Computed values

When LiH [Fm-3m, #225] (-2% uniaxial strain along [111]) is calculated with GGA-PBE, the lattice parameter a is 3.978 Å, the mass density is 0.839 g/cc, the average nearest-neighbor distance is 1.989 Å, the minimum first-shell coordination distance d_min of H is 1.989 Å, the longest H–neighbour distance in the first coordination sphere is 1.989 Å and the mean ε_trans is 0.104 %. Experiment gives unstrained LiH (Fm-3m) a = 4.083 Å (298 K, X-ray diffraction). Experiment gives unstrained LiH (rock salt, Fm-3m) a density of 0.77 g/cm³ (X-ray density). When MnFe6Pt2Pd [P4mm, #99] (+1% uniaxial strain along [001]) is calculated with GGA-PBEsol, the lattice parameter a is 2.695 Å, the cell length c is 16.99 Å, the mass density is 11.94 g/cc, the average nearest-neighbor distance is 2.527 Å, the minimum first-shell coordination distance d_min of Mn is 2.396 Å and the longest Mn–neighbour distance in the first coordination sphere is 2.403 Å. We ran GGA-PBEsol on Ta2NbN3 [P-6, #174] (+0.5% biaxial strain in the (0001) plane) and found that its lattice parameter a is 5.213 Å, its cell length c is 2.890 Å, its mass density is 12.13 g/cc, its average nearest-neighbor distance is 2.080 Å, its minimum first-shell coordination distance d_min of Ta is 2.040 Å and its longest Ta–neighbour distance in the first coordination sphere is 2.154 Å. When TaV3N4 [R-3m] (at 1.5 GPa) is calculated with r²SCAN, the lattice parameter a is 2.950 Å, the cell length c is 29.05 Å, the mass density is 8.870 g/cc, the average nearest-neighbor distance is 2.077 Å and the mean bond length between the V site and its 6 nearest neighbours is 2.066 Å.